Simulation summary

Task: estimate the DFT (r2SCAN) result for chalcopyrite ZnSnAs$_2$.
Answer: calculated lowest direct bandgap 0.327 eV
Measurements on ZnSnAs2 (I-42d) find a band gap of 0.7 eV (polycrystal, thermal gap from Arrhenius slope of high-temperature conductivity).

Task: estimate the TPSS result for A15 V$_3$Ge (+2% uniaxial deformation along [111]).
Answer: density of electronic states g(E) within roughly 0.2 eV on either side of the Fermi level 1.472 states/eV per atom